DFT results

Calculations on cubic zirconium oxide sulfide with HSE06@PBE yield a computed E_gap of 3.8 eV.
In the lab, Cd0.5Zn0.5Se (alloy, F-43m) shows a band gap of 2.1 eV (experimental value quoted from Adachi's 2009 compilation). With HSE06@PBE, we obtain for ordered Cd0.5Zn0.5Se in #160 a computed E_gap of 1.6 eV.
Calculations on Mg2AsCl in #160 (-1.5% (0001) biaxial strain) with DFT-HSE06 yield a computed E_gap of 0.6 eV.
With vdW-DF-C09, we obtain for Sn2Re2S7Se in #156 (+2% biaxial strain in (0001), no Poisson relaxation) a computed E_gap of 0.0 eV.
In experiments on BiI (C2/m), the band gap is 0.14 eV (ARPES on cleaved). With PBE+D3(BJ), we obtain for beta-bismuth(I) iodide (ε = +2.25% along [100], all other strain components zero) a computed E_gap of 0.7 eV.
Calculations on Rh2Pt in R32 with vdW-DF yield a computed E_gap of 0.0 eV.
Calculations on AuIn4 in #12 (uniaxial strain ∥ [010]: -1.6%) with DFT-PBEsol yield a computed E_gap of 0.0 eV.
Experimentally, YTaO4 (P2/c) has an optical gap of 5.1 eV (at an unstated temperature, from absorption and luminescence, on a powder). Calculations on M'-YTaO4 in P2/c (started as Pc) with DFT-PBE yield a computed E_gap of 4.1 eV.
When Si3N4 (amorphous) is measured, the band gap is 5.0 eV (approximate value). With HSE06@PBE, we obtain for willemite-II trisilicon tetranitride a computed E_gap of 5.5 eV.
When unstrained Pd (Fm-3m) is measured, the band gap is 0 eV (a metal, no gap). Calculations on palladium (-3% (001) biaxial strain) with DFT-r2SCAN yield a computed E_gap of 0.0 eV.
With HSE06@PBE, we obtain for YAlO3 in Imma a computed E_gap of 6.3 eV.
In experiments on unstrained AlP (zincblende, F-43m), the band gap is 2.45 eV (298 K, indirect). With HSE06@PBE, we obtain for wurtzite AlP in P63mc (+1% biaxial strain in the (0001) plane) a computed E_gap of 2.6 eV.
Experimentally, ZrSSe (alloy, P-3m1) has a band gap of 1.32 eV (optical absorption). Calculations on ZrSSe in #156 with rev-vdW-DF2 yield a computed E_gap of 0.5 eV.
With DFT-r2SCAN, we obtain for Hf5C4N in R-3m a computed E_gap of 0.0 eV.
As measured, ZnTe (P63mc) has a band gap of 2.3 eV (nanostructure, micro-photoluminescence of single nanowires at room temperature). With GW (G₀W₀@PBE), we obtain for wurtzite zinc telluride a computed E_gap of 2.3 eV.
Calculations on K2TlScBr6 in #225 with DFT-HSE06 yield a computed E_gap of 3.8 eV.